Calculations on Hf4SiC5 [R3m] with HSE yield a calculated bandgap energy of 0.00 eV.
Calculations on Y2Ga3 [Cmcm] with HISS yield a D(E) averaged from about 0.2 eV below to about 0.2 eV above EF of 0.358 states/eV per atom.
With GGA-PBEsol, we obtain for CaCuAs [P-62m] an E_form of -0.75 eV atom⁻¹.
With r²SCAN, we obtain for SrSiO3 [Pm-3m] (-1.5% biaxial strain parallel to (001)) a ΔE vs. the undeformed cell of 5.489 meV/atom and a mean in-plane stress (negative in compression) of -5.873 GPa.
Calculations on Ca3SnO5 [I4/mcm] with rev-vdW-DF2 yield a reciprocal of the direction-averaged inverse hole effective mass of 1.931 m₀.
With PET-OMat-S (machine-learned potential), we obtain for Ca2WTiO6 [C2/m] an atomic volume of 12.1 Å³ per atom.
With HSE, we obtain for Na2SrMnP2O8 [P-3m1] a magnetic moment per atom of 0.36 Bohr magnetons per atom.
With r²SCAN, we obtain for K2GeCl6 [I4/m] a unit cell dimension a of 6.875 Å, a unit-cell edge length c of 9.879 Å, a crystal density of 2.586 g/cm^3 and a mean nearest-neighbour (NN) spacing of 2.533 Å.
With r²SCAN, we obtain for Fe2Mn [C2/m] (uniaxial strain ∥ [010]: +1.5%) a D(E) averaged from about 0.4 eV below to about 0.4 eV above EF of 0.884 states/eV per atom and a maximum site-projected spin moment of 2.299 μ_B.
With HSE12s, we obtain for PtS2 [P63mc] a calculated bandgap energy of 1.52 eV. As measured, PtS2 (P-3m1) has a band gap of 0.7 eV (powder, quoted from Hulliger).
Calculations on CuIn4AlO8 [F-43m] with MACE-MPA-0 (machine-learned potential) yield an E_form of -1.67 eV atom⁻¹.
Calculations on ZrP2O6F2 [P-3m1] with DFT-LDA (remark: doubtful: it includes the strain energy of another functional's geometry) yield an E_form of -3.00 eV atom⁻¹.
Calculations on cubic GeTe [Fm-3m] with rev-vdW-DF2 yield a median of the optical transition energies of 1.253 eV.
Calculations on FeCoPtAu5 [Pmm2] with HSE yield a D(E) averaged from about 0.2 eV below to about 0.2 eV above EF of 0.315 states/eV per atom, a spin polarisation in the vicinity of the Fermi level of -30.62 % and a maximum site-projected spin moment of 3.571 μ_B.
With r²SCAN, we obtain for Sn5STe4 [Imm2] an E_form of -0.27 eV atom⁻¹.
With GGA-PBEsol, we obtain for Ti3V3MoCo [Fmm2] a D(E) averaged from about 0.4 eV below to about 0.4 eV above EF of 1.237 states/eV per atom, a frequency of the highest optical mode at Γ in the computed cell of 332.8 cm-1 and a relative energy E_rel (reference: R-3 ordering) of 6.538 meV/atom.